With r²SCAN+rVV10, we obtain for Cs2GeI2Br2 (Fmm2, no. 42) a volume of 41.7 Å³ per atom.
With r²SCAN+rVV10, we obtain for KCu2TaSe4 (Ama2, no. 40) a volume of 25.3 Å³ per atom. Measurements on KCu2TaSe4 (Ama2) find a volume of 25.52 Å³/atom (diffraction).
Calculations on Fe2P-type Pt2Ge (P-62m, no. 189) with DFT-r2SCAN yield a volume of 15.5 Å³ per atom.
With DFT-r2SCAN, we obtain for ThIn (Cmcm) a volume of 30.3 Å³ per atom. Experimentally, ThIn (Pbcm) has a volume of 29.22 Å³/atom (diffraction).
With DFT-r2SCAN, we obtain for CuZn2ScS4 (R3m, no. 160) a volume of 19.2 Å³ per atom.
Calculations on InAlP2S8 (P222, no. 16) with rev-vdW-DF2 yield a volume of 26.8 Å³ per atom.
Calculations on Li3CdZn2Sb3 (Imm2, no. 44) with DFT-r2SCAN yield a volume of 22.4 Å³ per atom.
With HSE06+D3, we obtain for Zn2P2S6 (C2/m) a volume of 18.9 Å³ per atom.
With DFT-r2SCAN, we obtain for Na2BeTiS4 (I-4, no. 82) a volume of 22.1 Å³ per atom.
With r²SCAN+rVV10, we obtain for KCl3 (Pnma) a volume of 26.4 Å³ per atom.
Calculations on LiNbWO6 (R3, no. 146) with DFT-r2SCAN yield a volume of 11.7 Å³ per atom. Experiment gives LiNbWO6 (P-421m) a volume of 11.29 Å³/atom (diffraction).
With DFT-r2SCAN, we obtain for Pt6ZnGa8Ge3 (P-4m2, no. 115) a volume of 17.5 Å³ per atom.
With r²SCAN+rVV10, we obtain for KH2SI (Pmma, no. 51) a volume of 29.4 Å³ per atom.
With rev-vdW-DF2, we obtain for Hg2(BF4)F (Imm2, no. 44) a volume of 17.0 Å³ per atom.
Calculations on Ge2MoSe2F4 (P-6m2) with rev-vdW-DF2 yield a volume of 18.3 Å³ per atom.
Calculations on AgPH2Se2 (C2/m) with rev-vdW-DF2 yield a volume of 18.5 Å³ per atom.